ordered GaTe0.25Se0.25S0.5 in Cm, (100) plane strained biaxially by +2%; HSE06+D3(BJ); volume: 24.6 Å³ per atom
ZnLi$_3$ in Pm$\bar{3}$m, #221; DFT-r2SCAN; theoretical band gap: 0.00 eV
CdV2O4 in Fd-3m; DFT-r2SCAN (remark: not the ground state); formation energy: -2.23 eV per atom
SrCaMgSe$_3$ in C2/c, #15; CAM-B3LYP; volume: 26.1 Å³ per atom
HfAlSi in P3$_2$12, #153; DFT-r2SCAN; volume: 17.2 Å³ per atom
SnSi$_3$Ge$_6$ in Cm, #8; CAM-B3LYP; theoretical smallest direct gap: 3.544 eV
Pb$_3$ZnS$_2$Se$_2$ in R3m, #160; revM11; theoretical band gap: 5.32 eV
BaFI in P$\bar{6}$m2, #187; DFT-r2SCAN; volume: 30.3 Å³ per atom [measured: BaFI (P4/nmm): volume = 28.74 Å³/atom (diffraction)]
Ca$_2$VO$_3$ in Immm, #71; vdW-DF-cx; largest spin moment on one atom: 2.485 μB
Ca$_4$PoTe$_3$ in Pm$\bar{3}$m, #221; PET-MAD-S 1.6 (machine-learned potential); formation energy: -1.86 eV per atom
AgZnAlSe$_3$ in Cm, #8; DFT (LDA); mean electron effective mass: 0.09 electron masses
Ga$_2$Se$_2$Te in Immm, #71; DFT-HSE06; lowest optical phonon at the zone centre (negative if imaginary): -127.1 cm⁻¹
CdV2Te4 in C2/m, on the lattice of MgV2Te4; r2SCAN+rVV10; largest spin moment on one atom: 2.193 μB
CdN$_6$ in C2, #5, at 15 GPa; DD-r2SCANH; theoretical smallest direct gap: 3.447 eV
SrRhGe$_2$Si in I4mm, #107; r2SCAN+rVV10; theoretical band gap: 0.00 eV
CdZn$_2$S$_2$Se in Imm2, #44; DFT-HSE06; theoretical band gap: 2.23 eV